First-principles data

crystal; symmetry; system; theory; remark; ω_max(Γ) [cm^-1]; expt.
aluminium nitride; F-43m; -3% uniaxial strain along [110]; DFT (LDA); without LO-TO splitting; 694; AlN (F-43m): highest zone-centre phonon = 646 cm⁻¹ (film, infrared spectroscopic ellipsometry)
MgYLu2O; P4/mmm; -; MACE-MPA-0 (machine-learned potential); without LO-TO splitting; 334; -
CsAgSnCl6; P312; -; PET-MAD-S 1.6 (machine-learned potential); without LO-TO splitting; 297; -
Cs2TeO4; I4/mmm; on the lattice of Rb2TeO4; DFT-r2SCAN; without LO-TO splitting; 790; -
WPtGe; P4/nmm; -; PET-OMat-S (machine-learned potential); without LO-TO splitting; 191; -
CaMgIn; P4/nmm; -; DFT-PBEsol; without LO-TO splitting; 238; -
Ba3Bi2; P-3m1; -; DFT-r2SCAN; without LO-TO splitting; 95; -
LiFeHf2O6; R3; on the lattice of LiFeTi2O6; DFT-HSE06; without LO-TO splitting; 805; -
CdTl4P4S; R3m; at 1.5 GPa; BEEF-vdW; without LO-TO splitting; 297; -
HfCuGa2; P4/mmm; -; PET-OMAD-S (machine-learned potential); without LO-TO splitting; 210; -
CaRhCoP2; I-4m2; +1.5% shear strain between [110] and [001]; DFT-r2SCAN; without LO-TO splitting; 360; -
InAl3N3As; R3m; +1.5% biaxial strain in the (0001) plane, other dimensions held; DFT-PBEsol; "doubtful: the k-mesh, or the interpolation on it, may be too coarse; without LO-TO splitting"; 699; -
GaAlPSb; P3m1; -; DFT-PBEsol; without LO-TO splitting; 379; -
CaCd2PdPt; Cmcm; -; DFT-PBEsol; without LO-TO splitting; 213; -
ilmenite-type nickel titanium trioxide; -; -1.5% uniaxial strain along [0001]; DFT-PBEsol; "not the ground state; without LO-TO splitting"; 661; unstrained NiTiO3 (R-3): highest zone-centre phonon = 705 cm⁻¹ (powder, Raman spectroscopy)
RbCaCO3F; P-6m2; -; DFT (LDA); without LO-TO splitting; 1495; -
Rb2SCl6; Fm-3m; -; r²SCAN+D4; without LO-TO splitting; 344; -
K2LiInBr2Cl4; P1; -; DFT-r2SCAN; without LO-TO splitting; 269; -
AlB2-type hafnium diboride; -; -; DFT-PBEsol; without LO-TO splitting; 822; -
Ta2C; P-31m; -; DFT-PBEsol; without LO-TO splitting; 698; -
GeSe; P3m1; on the lattice of GeS; r²SCAN+rVV10; "doubtful: it relaxed to a cell whose proportions differ from the given one's by over 8%; without LO-TO splitting"; 290; unstrained GeSe (gamma, hexagonal layered, P63mc): highest zone-centre phonon = 269 cm⁻¹ (Raman spectroscopy)
CuAgB2S4; I-4; -; DFT-PBEsol; without LO-TO splitting; 650; -
MgCd2HgSSe3; Pm; -; DFT-PBEsol; without LO-TO splitting; 313; -
Ba2Ca2SiGeS8; Pm; -; MACE-MPA-0 (machine-learned potential); without LO-TO splitting; 526; -
stannite CZGeSe; I-42m; -1% biaxial strain in the (001) plane; DFT-PBEsol; without LO-TO splitting; 264; -
AlB2-type tantalum diboride; -; -; HSEsol; without LO-TO splitting; 811; -
AgPdZn2; P4/mmm; -; PET-OMAD-S (machine-learned potential); "doubtful: it relaxed to a cell whose proportions differ from the given one's by over 8%; without LO-TO splitting"; 204; -
NaLi2MoF6; R-3; -1.5% uniaxial strain along [0001]; DFT-PBEsol; without LO-TO splitting; 530; -
HfV3Si2C6; P3m1; -; DFT-r2SCAN; without LO-TO splitting; 755; -
Al3B2As5; R3m; on the lattice of Ga3B2As5; DFT-r2SCAN; without LO-TO splitting; 671; -
Pb4SnS3Se2; Imm2; -3% biaxial strain in the (100) plane; DFT-PBEsol; without LO-TO splitting; 217; -
InGa2Sb3; P63mc; -; DFT-r2SCAN; without LO-TO splitting; 215; -